1. Ga4AlBP6 [P3m1, no. 156]: PBEsol elastic constant C13 46.44 GPa, elastic constant C33 201.6 GPa, elastic constant C44 49.36 GPa, Poisson's ratio νH in the Hill approximation 0.252, empirical Vickers hardness estimate 8.242 GPa, longitudinal sound velocity vl (polycrystalline) 6.662 km s⁻¹
2. NaCl-type strontium monoxide, +2.25% uniaxial strain along [001]: PBEsol (remark: without LO-TO splitting) highest optical phonon frequency at Γ 218 cm^-1 [measured: unstrained SrO (Fm-3m): highest zone-centre phonon = 224.2 cm⁻¹ (TO mode)]
3. C40 vanadium disilicide [P6222, no. 180], +2.4% uniaxial strain along [11-20], other dimensions held: CHGNet 0.3.0 (machine-learned potential) energy difference ΔE with respect to the unstrained lattice 4.272 meV per atom, axial stress under uniaxial loading (tensile positive) 4.303 GPa
4. LaPdMnGe2 [I-4m2]: PBEsol bulk modulus K 107 GPa
5. ordered NdRuGe0.5Si0.5 [P4mm, no. 99], at 4 GPa: PBEsol+DMFT largest long-lived d-shell local moment in the paramagnetic state 0.058 μ_B, highest instantaneous on-site magnetic moment of the d electrons 1.455 μ_B, quasiparticle mass renormalisation 1.049
6. Sr2PtSe [P4/mmm]: HSE06 (remark: doubtful: it includes the strain energy of another functional's geometry) heat of formation -1.44 eV atom⁻¹
7. ordered Sr0.5Ca0.5O [P4/mmm, no. 123]: r²SCAN (remark: without LO-TO splitting) highest optical phonon frequency at Γ 386 cm^-1
8. InB4N5 [Imm2, no. 44], at 3 GPa: r²SCAN longest In–X distance (X = first-shell neighbor) 2.053 Å, ΔV/V0 -0.964 %
9. Pb3Ge4S3Se4 [R3m, no. 160]: r²SCAN computed E_gap 0.56 eV
10. Sc3As2S [Immm, no. 71], -3% biaxial strain in the (100) plane: PBEsol average volume per atom 18.1 Å^3/atom
11. Cu3TaS2Te2 [Cmm2, no. 35]: HSE06 (remark: doubtful: it includes the strain energy of another functional's geometry) heat of formation -0.57 eV atom⁻¹
12. CaAlGa3O7 [P1]: CHGNet 0.3.0 (machine-learned potential) (remark: without LO-TO splitting) highest optical phonon frequency at Γ 794 cm^-1